In the lab, bulk O5V2 (Pmmn) shows a smallest direct gap of 2.3 eV (powder, diffuse reflectance). With DFT (LDA), we obtain for a freestanding sheet of monoclinic O5V2 (C2/m) (2-layer stack) a calculated minimum vertical band gap of 1.917 eV.